Simulation summary

Within r²SCAN+U, Mg(VO)2(PO4)2 (P21/c) is found to have a Bader partial charge averaged over Mg sites of 1.78 e, a Bader partial charge averaged over V sites of 2.24 e, a Bader partial charge averaged over P sites of 3.90 e and a Bader partial charge averaged over O sites of -1.41 e.

Within r2SCAN, OsCe2N3 (Immm, orthorhombic) is found to have an interband imaginary permittivity ε″ at 0.5 eV of 37, an interband imaginary permittivity ε″ at 0.75 eV of 18, an interband imaginary permittivity ε″ at 1 eV of 19, an interband imaginary permittivity ε″ at 1.25 eV of 27, an interband imaginary permittivity ε″ at 1.5 eV of 31 and an interband imaginary permittivity ε″ at 2 eV of 12.

Within r2SCAN, OsAlCaO6 (P-31c, trigonal) is found to have an average volume per atom of 12.1 Å³ per atom.

Ga5AgLa (P4/mmm, tetragonal) was studied in r2SCAN, where its ħω_p equals 5.67 eV, its root-mean-square Fermi velocity equals 7.95 ×10⁵ m/s, its product of resistivity and mean free path equals 13.1 ×10⁻¹⁶ Ω m², its ħω_p,min equals 4.62 eV, its highest plasma frequency ωp in any direction equals 6.12 eV and its figure of merit ρλ along the optimal transport axis equals 11.5 ×10⁻¹⁶ Ω m².

Within r2SCAN, SnIrTcTi (F-43m, cubic) is found to have an energy above hull (E_hull) of 0.0 meV per atom, an E_coh of 5.92 eV atom⁻¹, a density of 12.12 g/cc and a formation energy per atom including spin-orbit coupling of -0.577 eV atom⁻¹.

Within r²SCAN+U, LaCo2CmO6 (Pmc21, orthorhombic) is found to have an average volume per atom of 11.0 Å³ per atom.

Within r²SCAN+rVV10, CHLiO2 (C2/c) (remark: elastically unstable) is found to have a density of 1.49 g/cc.

MgYB4 (Pbam, orthorhombic) was studied in r2SCAN, where its density of states at the Fermi energy equals 0.13 per eV per atom.

Within r2SCAN, AlCoSi (P21/m, monoclinic) (remark: metallic, and in good metals electrons carry most of the heat) is found to have a κe at room temperature (Wiedemann–Franz, PBEsol) of 21 W/(m K), a B/G ratio of 1.75, a compressional wave velocity of 7.57 km/s, a transverse wave speed cT of 4.31 km/s, a Debye sound velocity vD of 4.79 km/s, a θ_Debye of 601 K and a minimum lattice thermal conductivity of 1.6 W/(m K).

Hf2NbZn2 (C2/m) was studied in r2SCAN, where its formation enthalpy equals -0.09 eV atom⁻¹.

Within r2SCAN, Heusler Fe2TiSn (Fm-3m) is found to have an average volume per atom of 14.4 Å³ per atom. As measured, Fe2TiSn (Fm-3m) has a volume of 14.01 Å³/atom (diffraction).

Ag5Pd (Immm, orthorhombic) was studied in r2SCAN, where its average Bader volume of Pd equals 18.2 Å^3 and its average Bader volume of Ag equals 17.0 Å^3.